First-principles data

Mg2SiO4 (I41/amd) / PBE0 / calculated maximum gap around the Fermi energy 7.673 eV / calculated energy of the lowest unoccupied state relative to the highest occupied state 7.673 eV; vs experimental value: Mg2SiO4 (Pnma): optical gap 8.4 eV (optical absorption and reflectivity)
GeSi15 (Cm) / HSE06 / calculated maximum gap around the Fermi energy 0.849 eV / calculated energy of the lowest unoccupied state relative to the highest occupied state 0.849 eV
SrSe (strontium monoselenide) (Fm3̄m), V_Se⁰, 32-atom cell / PBE0 / calculated maximum gap around the Fermi energy 2.262 eV / calculated energy of the lowest unoccupied state relative to the highest occupied state 1.279 eV / largest local magnetic moment (spin contribution) 0.000 μB; vs experimental value: undoped SrSe (NaCl structure, Fm-3m): band gap 3.81 eV (2 K, indirect, X-Gamma)
Mo1 S2 Se2 W1 (P3m1) / HSE03 / calculated maximum gap around the Fermi energy 1.137 eV / calculated energy of the lowest unoccupied state relative to the highest occupied state 1.137 eV; vs experimental value: Mo1 S2 Se2 W1 (alloy, P63/mmc): optical gap 1.74 eV (nanostructure, UV-Vis absorbance)
Ge₃N₄ (trigermanium tetranitride) (I4̄3d) / HSE06@PBE / calculated maximum gap around the Fermi energy 3.186 eV / calculated energy of the lowest unoccupied state relative to the highest occupied state 3.186 eV
Ga3 In1 O6 (Cm), Pb_Ga (site 2 of 3), 11.1% Pb / PBE / calculated maximum gap around the Fermi energy 1.116 eV / calculated energy of the lowest unoccupied state relative to the highest occupied state 0.000 eV; vs experimental value: (In0.25Ga0.75)2O3 (alloy): band gap 4.55 eV (film)
Al2 Ga3 N6 Sc1 (Cm), C_N (next to 2 Ga and 2 Sc), 8.33% C / HSE06 (remark: doubtful) / calculated maximum gap around the Fermi energy 1.795 eV
CdSnO₃ (cadmium metastannate) (C2/m) / HSE06@PBE / calculated maximum gap around the Fermi energy 2.239 eV / calculated energy of the lowest unoccupied state relative to the highest occupied state 2.239 eV; vs experimental value: CdSnO3 (Pnma): band gap 3.0 eV (powder)
Hg1 Mg3 O4 (Cmmm), V_O⁰ (next to 2 Hg and 4 Mg), 32-atom cell / HSEsol / calculated maximum gap around the Fermi energy 2.465 eV / calculated energy of the lowest unoccupied state relative to the highest occupied state 2.465 eV
Pt1 S6 Sn2 (P3̄m1) / HSE06@PBE / calculated maximum gap around the Fermi energy 1.380 eV / calculated energy of the lowest unoccupied state relative to the highest occupied state 1.380 eV
Cd1 Se3 Zn2 (P6₃mc), Mg_Zn (site 1 of 2), 1 in 12 / r²SCAN / calculated maximum gap around the Fermi energy 1.431 eV / calculated energy of the lowest unoccupied state relative to the highest occupied state 1.431 eV
Li1 Sb1 Te2 (P3̄m1) / PBEsol / calculated maximum gap around the Fermi energy 0.526 eV / calculated energy of the lowest unoccupied state relative to the highest occupied state 0.526 eV